First-principles data

1. MgZnSSe (space group No. 156), (0001) in-plane biaxial strain of +2%, no out-of-plane cell relaxation: PBE reciprocal of the direction-averaged inverse hole effective mass 0.470 m0, strain energy 6.822 meV/atom, ⟨σ∥⟩ (tension positive) 2.358 GPa
2. W₆Cr₇ (space group No. 166), -1.5% (0001) biaxial strain: PET-OMat-S (machine-learned potential) volume per atom 13.6 Å^3/atom
3. SnBi (space group No. 64): revTPSS electronic density of states near the Fermi level (within about 0.2 eV) 0.551 states/eV per atom
4. ZrN (space group P63/mmc): PBE (remark: doubtful) mean Fermi velocity ⟨vF⟩ 4.613 10⁵ m/s
5. W₃Fe (space group No. 166): r2SCAN calculated energy gap 0.00 eV
6. GeSi₂ (space group No. 119), under uniaxial strain of -1% in the [001] direction: GFN1-xTB (tight binding) (remark: without LO-TO splitting) ω_max(Γ) 436 cm⁻¹
7. cesium sodium lanthanum chloride (space group No. 123), at a pressure of 8 GPa: r2SCAN conduction-band effective mass 1.10 m0
8. GaAlNAs (space group No. 25): WC (remark: doubtful: it includes the strain energy of another functional's geometry) E_f -0.45 eV per atom
9. BaPbTiSnO₆ (space group No. 131), under uniaxial strain of -0.8% in the [001] direction: RPBE (remark: doubtful) reciprocal of the direction-averaged inverse hole effective mass 1.706 m0
10. PdNi3Ge2Si2 (space group Pm), +2% biaxial strain in the (001) plane: PBEsol electronic density of states near the Fermi level (within about 0.2 eV) 0.318 states/eV per atom
11. TlCl (space group Pm-3m): PBE calculated Eg (direct) 2.127 eV; vs expt.: smallest direct gap 3.41 eV (CsCl structure, 4.2 K, X6+ to X6-)
12. silver sulfide (space group No. 63): PBE elastic Debye temperature θD 138.5 K; vs expt.: Ag2S (α, monoclinic, P21/c): Debye temperature 70 K
13. V2SnGe (space group Pmmm), at 8 GPa: PBEsol cell parameter a 3.395 angstrom, b 3.926 angstrom, lattice constant c 4.482 angstrom, volumetric mass density 8.151 g cm⁻³, mean nearest-neighbour distance 2.595 angstrom, shortest bond length from V to its first coordination sphere 2.595 angstrom
14. KCaCO3F (space group P-6m2), on the lattice of KSrCO3F: r2SCAN (remark: without LO-TO splitting) ω_max(Γ) 1440 cm⁻¹
15. A-type Lu2O3 (space group P-3m1), -0.75% biaxial strain in the (0001) plane: PET-OMat-S (machine-learned potential) volume per atom 12.6 Å^3/atom; vs expt.: unstrained Lu2O3 (I213): volume 13.94 Å³/atom (diffraction)
16. Cs₂Zn₃N₂Te (space group No. 191): LDA conduction-band effective mass 0.22 m0
17. L12 Pt₃Mn (space group No. 221): LDA (remark: doubtful) mean Fermi velocity ⟨vF⟩ 3.706 10⁵ m/s
18. TiSiN₂O (space group No. 4), +4.5% (001) biaxial strain: r2SCAN (remark: doubtful) strain energy 32.98 meV/atom
19. MnFeCoNi₉ (space group No. 99): SCAN electronic density of states near the Fermi level (within about 0.4 eV) 0.649 states/eV per atom, spin polarization near the Fermi level -53.82 %, maximum atom-resolved spin moment 3.639 Bohr magnetons
20. rock-salt potassium bromide (space group No. 225): PBE+SOC conduction-band effective mass 0.38 m0; vs expt.: electron mass 0.7 m_e (polaron mass, low temperature, cyclotron resonance)
21. PbCdSeTe (space group No. 156): HSE06 calculated Eg (direct) 1.405 eV
22. Co2ZrSi6 (space group P-3m1): PET-OMat-S (machine-learned potential) E_f -0.43 eV per atom
23. LaSnAlTiO₆ (space group No. 216), +2% axial strain along [111] at fixed cross-section: PBE (remark: doubtful) reciprocal of the direction-averaged inverse hole effective mass 1.005 m0, strain energy -10.49 meV/atom
24. Ta₂NbSi₆ (space group No. 21), (001) in-plane biaxial strain of -1.5%, no out-of-plane cell relaxation: LDA (remark: doubtful: it includes the strain energy of another functional's geometry) strain energy -10.56 meV/atom